Computed values

Formula & Symmetry & Case & Functional & Remark & Result & observed \\
\hline
L10 PdFe & P4/mmm & - & PET-OMat-S (machine-learned potential) & without LO-TO splitting & highest optical phonon frequency at Γ 230 cm^-1 & - \\
rhombohedral GaAlSe3 & R32 & - & DFT (r2SCAN) & - & conduction-band effective mass 0.05 m0 & - \\
hexagonal Cu3V2Sb4 & P63/mmc & ε_[1-100] = -1.5%, uniaxial & RPBE & - & theoretical electronic band gap 0.00 eV & - \\
Al2Ga3N5 & R3m & - & HSE06+D4 & - & theoretical electronic band gap 3.61 eV & Al0.4Ga0.6N (alloy, wurtzite, P63mc): band gap = 4.22 eV (film, 295 K, optical transmission) \\
orthorhombic CdF2 & Pnnm & - & HSEsol & - & theoretical electronic band gap 4.79 eV & CdF2 (Fm-3m): band gap = 8.0 eV (approximate) \\
orthorhombic Sr2InNbS6 & Pmm2 & same cell size and shape as Sr2InVS6 & DFT (PBEsol) & - & ⟨d_NN⟩ 2.489 Å; Nb-site bond length averaged over the 5 nearest neighbours 2.331 Å & - \\
monoclinic Au5Cu3Sn8 & C2/m & - & DFT (r2SCAN) & - & E_form -0.09 eV per atom & - \\
ZrP2 & Pnma & -1% uniaxial strain along [010] & DFT (PBEsol) & - & strain energy 1.000 meV per atom; σ (uniaxial, tension positive) -1.962 GPa & - \\
Ga2AlAs3 & Imm2 & +3% uniaxial strain along [010], other dimensions held & DFT (r2SCAN) & - & theoretical electronic band gap 1.07 eV & - \\
cubic CdS & F-43m & - & DFT (PBEsol) & - & E_form -0.64 eV per atom & formation enthalpy = -147.6 kJ/mol, or -0.7651 eV/atom (powder, 298 K, oxide melt drop solution calorimetry) \\
orthorhombic AuCuSn8 & C222 & ε_[100] = -1%, uniaxial & optB88-vdW & doubtful & electronic density of states near the Fermi level (within about 0.2 eV) 0.499 states/eV per atom & - \\
monoclinic VMo3N2 & C2/m & - & PET-OMat-S (machine-learned potential) & - & atomic volume 11.9 Å3/atom & - \\
cubic BaZrO3 & Pm-3m & ε_[111] = -2.4%, uniaxial & PET-MAD-S 1.6 (machine-learned potential) & - & strain energy 6.126 meV per atom; σ (uniaxial, tension positive) -5.522 GPa & - \\
rhombohedral Sc2In2Al3N7 & R3m & - & SevenNet-0 (machine-learned potential) & without LO-TO splitting & highest optical phonon frequency at Γ 681 cm^-1 & - \\
tetragonal Sm2ZnVO6 & P4/mmm & - & LAK & - & magnetic moment per atom 1.10 μ_B/atom & - \\
orthorhombic Th3Tl5 & Cmcm & +0.5% equibiaxial strain in (001) & DFT (r2SCAN) & - & atomic volume 28.7 Å3/atom & - \\
HfZr2Nb2N5 & R3m & - & PET-MAD-S 1.6 (machine-learned potential) & - & bulk modulus 224 GPa & - \\
tetragonal SrV2C2 & P4mm & in the ferromagnetic phase & DFT (r2SCAN) & - & magnetic moment per atom 0.32 μ_B/atom & - \\
orthorhombic K2MnAlF7 & Imma & - & DFT (r2SCAN) & - & magnetic moment per atom 0.00 μ_B/atom & - \\
WMoNi3Al7 & P312 & - & MACE-MPA-0 (machine-learned potential) & - & elastic constant C44 69.96 GPa; isotropic Poisson ratio (VRH) 0.319; aggregate compressional wave velocity V_P 5.727 km/s; isotropic aggregate V_S 2.952 km/s; Debye temperature from elastic wave velocities 408.0 K & - \\
orthorhombic AuBiH4 & Cmmm & - & PBE+D3(BJ) & - & unit cell dimension a 6.550 Å; b lattice parameter 7.303 Å; lattice parameter c 3.172 Å; crystallographic density D_x 8.973 g/cc; ⟨d_NN⟩ 1.871 Å; d_min(Bi–first shell) 2.173 Å & - \\
rhombohedral MnTi2SnO6 & R3 & - & CHGNet 0.3.0 (machine-learned potential) & - & lowest zone-center optical phonon frequency (negative if imaginary) 91.28 cm^-1 & - \\
cubic Sn & Fd-3m & 8 GPa & PET-MAD-S 1.6 (machine-learned potential) & - & bulk modulus 77 GPa & Sn (α (diamond cubic), Fd-3m) at ambient pressure: bulk modulus = 42.6 GPa \\
monoclinic ZrSi2O6 & C2 & - & DFT (PBE) & - & reciprocal of the direction-averaged inverse hole effective mass 4.273 m0 & - \\
trigonal Li2CuN & P3m1 & - & PET-MAD-S 1.6 (machine-learned potential) & - & atomic volume 10.7 Å3/atom & - \\
monoclinic AgInCuSn & Pm & 0.5 GPa & DFT (PBE) & - & atomic volume 20.9 Å3/atom & - \\
tetragonal Ge4S2SeTe & I-4m2 & 4 GPa & DFT (PBE) & - & volume change -5.999 % & - \\
orthorhombic SVO4F & Pnma & - & DFT (r2SCAN) & - & largest local magnetic moment (spin contribution) 1.870 μB & - \\
Fe2Co2Ni & I4mm & +1.2% shear strain between [110] and [001] & MACE-MPA-0 (machine-learned potential) & - & strain energy 0.680 meV per atom; shear stress σ_s 1.568 GPa & - \\
ReCoGe2 & P21 & on the lattice of ReCoSi2 & DFT (PBE) & - & electronic density of states near the Fermi level (within about 0.2 eV) 0.419 states/eV per atom & - \\
monoclinic Ga2AlBN4 & Cm & - & PET-OMAD-S (machine-learned potential) & - & Debye temperature from elastic wave velocities 572.1 K & - \\
rhombohedral Sc3Al2N5 & R-3m & +2.4% (0001) biaxial strain, out-of-plane dimension fixed & mBJ & - & theoretical E_g^dir 2.516 eV & - \\